Calculated properties

Calculations on cubic CTi2 (biaxial ε∥ = -1%, (001) plane) with PBE yield a density of states N(E) averaged over approximately EF ± 0.4 eV of 0.548 states/eV per atom, an energy relative to the unstrained structure of 1.715 meV per atom and an average in-plane stress (σxx + σyy)/2 (tensile > 0) of -2.001 GPa.

Calculations on ClNZn2 (space group R3m, #160) (ε_biax = +2% in the (0001) plane, all other strains zero) with PBE+D3(BJ) yield an energy relative to the unstrained structure of 7.571 meV per atom and an average in-plane stress (σxx + σyy)/2 (tensile > 0) of 3.723 GPa.

With SevenNet-l3i5 (machine-learned potential), we obtain for In2PSb (space group R3m) a Voigt–Reuss–Hill shear modulus of 18.90 GPa, a Hill-averaged Young's modulus of 49.48 GPa, a second-order elastic constant C11 of 68.26 GPa, a second-order elastic constant C12 of 29.95 GPa, a second-order elastic constant C13 of 27.98 GPa and a second-order elastic constant C33 of 80.48 GPa.

Calculations on AlN (space group F-43m, #216) (+0.8% strain applied along the [111] axis) with GW (G0W0 from PBE) yield a theoretical minimum vertical band gap of 5.491 eV. Measurements on AlN (F-43m) find a smallest direct gap of 5.93 eV (film, spectroscopic ellipsometry).

With PW91, we obtain for Cs2SnI6 (space group Fm-3m) a theoretical bandgap energy of 0.21 eV.

With r2SCAN, we obtain for Mg4O7Zn3 (space group R-3m, #166) (biaxial ε∥ = -1.2%, (0001) plane) a cell volume per atom of 9.3 Å^3/atom.

With rSCAN, we obtain for Ag2Mn3Zn5 (space group P4/mmm, #123) a density of states N(E) averaged over approximately EF ± 0.2 eV of 0.430 states/eV per atom, a spin polarisation near the Fermi level of -28.98 % and a max. atomic spin moment ms of 3.364 Bohr magnetons.

Calculations on GeMgN4Pb2 (space group Ama2, #40) with optB88-vdW yield a density of states N(E) averaged over approximately EF ± 0.4 eV of 0.275 states/eV per atom and an energy relative to the ordered I-4 structure of 24.67 meV per atom.